DFT results

HfCuAl$_{2}$ in P4/mmm
functional: r2SCAN
mean atomic volume: 16 Å^3/atom

CuMg5Ni2O8 in P4/mmm
functional: r²SCAN+U
mean atomic volume: 9 Å^3/atom

Fe$_{2}$B$_{3}$ in P6$_{3}$/mmc
functional: r2SCAN
mean atomic volume: 8 Å^3/atom

NbCoNiRh in Pmmm
functional: r2SCAN
mean atomic volume: 13 Å^3/atom

CuCrHfS$_{4}$ in P2/m
functional: r2SCAN
mean atomic volume: 19 Å^3/atom

Ce$_{2}$NCl$_{2}$F in Ibam
functional: r²SCAN+U
mean atomic volume: 20 Å^3/atom

OsO$_{2}$Br$_{2}$ in I4/mmm
functional: r²SCAN+rVV10
mean atomic volume: 21 Å^3/atom

scheelite-type AgIO$_{4}$
functional: r2SCAN
mean atomic volume: 14 Å^3/atom
expt.: volume 14.51 Å³/atom (diffraction)

Ag$_{2}$GeSiS$_{4}$ in Pmn2$_{1}$
functional: r2SCAN
mean atomic volume: 22 Å^3/atom

Pb2MnPuO6 in C2/m
functional: r²SCAN+U
mean atomic volume: 14 Å^3/atom

PuO2(SO4) in P21/c
functional: r2SCAN
mean atomic volume: 16 Å^3/atom

LiNpCu$_{2}$P$_{2}$ in P-3m1
functional: r2SCAN
mean atomic volume: 15 Å^3/atom

Fr2Be3S4 in Ibam
functional: r2SCAN
mean atomic volume: 23 Å^3/atom

K2Ba(SO4)2 in R-3m
functional: r2SCAN
mean atomic volume: 15 Å^3/atom

Ca$_{2}$AuZn$_{4}$Ge$_{3}$ in P-4m2
functional: r2SCAN
mean atomic volume: 19 Å^3/atom

C$_{40}$H$_{20}$F$_{8}$N$_{4}$O$_{8}$ in P-1
functional: r²SCAN+rVV10
mean atomic volume: 10 Å^3/atom

C20H14S2 in P21/c
functional: r²SCAN+rVV10
mean atomic volume: 10 Å^3/atom
expt.: volume 10.11 Å³/atom (93 K, diffraction)

Mg$_{2}$UO$_{2}$(PO$_{4}$)$_{2}$ in C2/m
functional: r2SCAN
mean atomic volume: 13 Å^3/atom

RaDyAgS$_{3}$ in C2/m
functional: r²SCAN+rVV10
mean atomic volume: 25 Å^3/atom

C$_{6}$H$_{5}$NO$_{7}$PbS in P-1
functional: r²SCAN+rVV10
mean atomic volume: 11 Å^3/atom
expt.: volume 11.38 Å³/atom (295 K, diffraction)

KCaPuF$_{6}$ in P-31c
functional: r²SCAN+U
mean atomic volume: 19 Å^3/atom

Ca$_{7}$Cd$_{3}$N$_{2}$ in Cmmm
functional: r2SCAN
mean atomic volume: 25 Å^3/atom

Ba$_{2}$AuZn$_{3}$Ga$_{4}$ in P-4m2
functional: r2SCAN
mean atomic volume: 22 Å^3/atom

Ti$_{3}$Ta$_{3}$Si$_{4}$ in Amm2
functional: r2SCAN
mean atomic volume: 15 Å^3/atom